DFT results

- orthorhombic CoNi₂Si₆ in Immm: SevenNet-0 (machine-learned potential) formation energy -0.4 eV/atom
- rhombohedral Li₂NbO₆Ta in R3: PET-OMat-S (machine-learned potential) volume 11 Å³ per atom
- monoclinic AlGaIn₃P₅(010) slab in Cm, 6.0 Å film: AM05 E_vac − E_CBM 4.7 eV
- rhombohedral InLiS₂(112̄0) slab in R3m, 5.6 Å film: HSE06@PBE calculated band gap 3.2 eV [experiment: bulk InLiS2 (orthorhombic wurtzite-type (beta-NaFeO2 type), Pna21): band gap = 3.57 eV (single crystal, 300 K, optical absorption edge)]
- Li4SiO4 in P-1, neutral O vacancy (site 2 of 4), 54-atom cell, from the pure elements: PBEsol (remark: doubtful: it includes the strain energy of another functional's geometry) energy of formation 6.2 eV
- Fe, (110) film, about 8 Å thick, with Ru for the outermost Fe: PBE average nearest-neighbour interatomic distance 2.452 angstrom, out-of-plane distance between the outermost atoms 6.322 angstrom, nearest-neighbour distance from a substitution site to the rest of the slab 2.564 angstrom
- rhombohedral ordered Hf₀.₅Ti₀.₅C(101̄0) slab in R3̄m, 3.6 Å film: PBEsol E_vac − E_CBM 3.5 eV
- monoclinic HfS₂Se₂Sn in P2/m: PBE+D3(BJ) (remark: doubtful) Voigt–Reuss–Hill shear modulus 18.50 GPa, Hill Young's modulus EH 47.11 GPa, ν (Hill average) 0.273
- triclinic Al₂As₇Ga₃In₂ in P1: PBEsol unit-cell parameter a 4.102 angstrom, length of lattice vector b 7.089 angstrom, c lattice constant 12.31 angstrom
- trigonal HfN₃Ti₂(101̄0) slab in P3̄m1, 7.9 Å film: PET-OMat-S (machine-learned potential) surface formation energy 2.5 J m-2
- rhombohedral Bi₂NiPtY₂ in R3m: PBE unit-cell parameter a 4.687 angstrom, c lattice constant 22.96 angstrom
- beta-GaN: PBEsol+D3 volume 11 Å³ per atom [experiment: GaN (P63mc): volume = 11.52 Å³/atom (diffraction)]
- tetragonal ordered Hg₀.₅Zn₀.₅Te in P4̄m2, tellurium-site bismuth (BiTe), 5% Bi: HSE06 maximum spin magnetic moment on a single atom 0.221 Bohr magnetons
- CuPt-ordered In2AsSb in R3m, (11-20) surface, 6.7 Å film: RPBE ionisation energy 4.6 eV
- diamond-cubic Ge in Fd-3m: PET-OMat-S (machine-learned potential) vL (polycrystal) 4.710 km/s, aggregate shear-wave velocity VS 2.890 km/s, Debye characteristic temperature from elastic data 329.3 K [experiment: longitudinal speed of sound = 5.41 km/s, transverse speed of sound = 3.1 km/s (293 K), Debye temperature = 374 K (compiled low-temperature limit)]
- rhombohedral AlBiInSb(112̄0) slab in R3m, 9.2 Å film: SCAN E_vac − E_CBM 4.0 eV
- rhombohedral ordered InP₀.₅Sb₀.₅ in R3m: PBEsol unit-cell parameter a 4.379 angstrom, c lattice constant 21.58 angstrom, mass per unit volume 5.316 g/cc, average nearest-neighbour interatomic distance 2.619 angstrom, shortest interatomic distance 2.545 angstrom
- orthorhombic FeNi₃Si₂ in Amm2: PET-OMat-S (machine-learned potential) volume 11 Å³ per atom
- hexagonal S₂W in P6₃/mmc, two-dimensional (2D) nanosheet, 1 layer: MS2 calculated Eg (direct) 1.980 eV [experiment: bulk S2W (P63/mmc): smallest direct gap = 1.97 eV (spectroscopic ellipsometry)]
- Cd4S3Se in P3m1, (11-20) surface, 8.5 Å film: PBE ionisation energy 6.0 eV
- monoclinic ordered RuGe₀.₅Si₀.₅(100) slab in P2₁, 9.5 Å film: PBEsol average nearest-neighbour interatomic distance 2.430 angstrom, slab thickness between the outermost nuclei 8.043 angstrom, shortest interatomic distance 2.373 angstrom
- thortveitite-type O₇Si₂Y₂(110) slab, 16.1 Å film: HSE03 calculated band gap 5.6 eV
- monoclinic ordered CdS₀.₈Se₀.₂ in Cm, cadmium-site indium (InCd) (site 3 of 5), 1 in 15: r2SCAN (remark: doubtful: it includes the strain energy of another functional's geometry) substitutional energy 0.9 eV
- hexagonal HfSSe in P6̄m2, neutral sulfur self-interstitial (Sᵢ), 24-atom cell: PBE N(E) within ~0.4 eV of EF 0.134 states/eV per atom
- CdZnSe2 in R3m, neutral Zn vacancy, 28-atom cell: r2SCAN (remark: doubtful: the moment doesn't fit the electron count, so bands are partly filled on this k-mesh) total magnetic moment per cell 0.620 Bohr magnetons, maximum spin magnetic moment on a single atom 0.079 Bohr magnetons
- monoclinic Cd₃Ni₂Pt₂Sn₃ in Pm: MACE-MPA-0 (machine-learned potential) bulk modulus 85 GPa
- CSZr₂ MAX phase(112̄0) slab in P6₃/mmc, 5.1 Å film: r2SCAN (remark: doubtful: it includes the strain energy of another functional's geometry) surface formation energy 2.3 J m-2
- MnSe in R-3m, neutral Se interstitial, 28-atom cell, Se-rich: PBEsol (remark: doubtful) energy of formation 1.4 eV
- orthorhombic Al₆Co₂IrNi₃ in Fmmm: PBE N(E) within ~0.4 eV of EF 0.506 states/eV per atom, spin polarization P close to the Fermi level -8.54 %, maximum spin magnetic moment on a single atom 0.484 Bohr magnetons
- monoclinic In₄SSe₂Te in Pm, two-dimensional (2D) nanosheet, 1 layer: PBEsol+D3(BJ) hole effective mass mh* harmonically averaged over directions 0.261 m0
- tetragonal Ir₃V in I4/mmm: PBEsol N(E) within ~0.2 eV of EF 0.738 states/eV per atom, ⟨vF⟩ 4.177 10⁵ m/s
- orthorhombic NbO₄Ti(100) slab in Cmmm, 6.6 Å film: PBE (remark: doubtful: it includes the strain energy of another functional's geometry) surface formation energy 0.4 J m-2